DFT results

Calculations on Sn2LaTaO6 (space group R-3) with DD-r2SCANH yield a theoretical minimum vertical band gap of 4.208 eV and an optical transition energy (median) of 7.700 eV.

Experimentally, Te (P3121) has a hole mass of 0.19 m_e (density-of-states). Calculations on tetragonal tellurium (space group P4₁) with TASK yield a hole eff. mass (directional harmonic avg.) of 0.362 m0.

Calculations on monoclinic ordered Mg₂Cd₀.₅Hg₀.₅SnSe₄ (space group Pm) with r2SCAN meta-GGA yield an average distance from the Sn site to its 4 nearest neighbors of 3.003 Å.

Calculations on monoclinic C₇H₈N₄S (space group P2₁) (under biaxial strain of -1% in the (001) plane) with vdW-DF3-opt1 yield a theoretical minimum vertical band gap of 2.691 eV.

Calculations on tetragonal Ga₈P₂As₄BiSb (space group I4̄2m) with mBEEF yield a theoretical VBM–CBM gap of 0.3 eV.

With r2SCAN+D3(BJ), we obtain for orthorhombic C₃H₅Cl₅NNb (space group Pna2₁) (remark: without LO-TO splitting) a highest Γ-point phonon frequency of 3149 cm^-1.

Experimentally, SnNi3 (Pm-3m) has a volume of 13.03 Å³/atom (diffraction). With HSE06 hybrid DFT, we obtain for L12 SnNi₃ (space group Pm3̄m) a mean atomic volume of 13 Å³/atom.

Calculations on SnSi3O8 (space group C2) (+1.5% biaxial strain in the (001) plane) with GGA-PBEsol yield an electron band mass of 0.77 m0.

Calculations on rhombohedral Ti₄Co₃ (space group R3̄) with GGA-PBEsol yield a formation energy from the elements of -0.3 eV/atom.

With PET-OMat-S (machine-learned potential), we obtain for Co2Ge3Si (space group Aem2) (remark: without LO-TO splitting) a highest Γ-point phonon frequency of 346 cm^-1.

Calculations on trigonal Sn₂PtS₃Se₃ (space group P3m1) (+1% uniaxial strain parallel to [11̄00]) with TPSSh yield a theoretical minimum vertical band gap of 1.812 eV.

Calculations on hexagonal NbAu₂ (space group P6/mmm) with optB86b-vdW yield an electronic density of states near the Fermi level (within about 0.2 eV) of 0.337 states/eV per atom and an average vF of 5.768 10⁵ m/s.

Calculations on monoclinic NbW₂Mo₄ (space group C2/m) (under uniaxial strain of +1.6% in the [001] direction, other dimensions fixed) with r2SCAN meta-GGA yield a theoretical VBM–CBM gap of 0.0 eV.

Calculations on GaAlN2 (space group Cm) (+0.75% biaxial strain in the (100) plane) with AM05 yield an electron band mass of 0.24 m0.

In experiments on ZrS2 (P-3m1), the formation enthalpy is -135.3 kcal/mol, or -1.956 eV/atom (298 K). With r2SCAN meta-GGA, we obtain for cubic zirconium(IV) sulfide (space group Fd3̄m) a formation energy from the elements of -1.8 eV/atom.

Calculations on orthorhombic SrAu₂GeS₄ (space group I222) with GGA-PBEsol (remark: doubtful) yield a theoretical minimum vertical band gap of 0.827 eV.